GaTe (gallium monotelluride) in R-3m, No. 166, +0.75% uniaxial strain along [11-20]
functional: TPSS
calculated bandgap: 0.2 eV
lab value: unstrained GaTe (monoclinic layered, C2/m): band gap 1.66 eV (photoluminescence)

Ca$_2$Li$_3$ in P-3m1, No. 164
functional: HSE06
calculated bandgap: 0.0 eV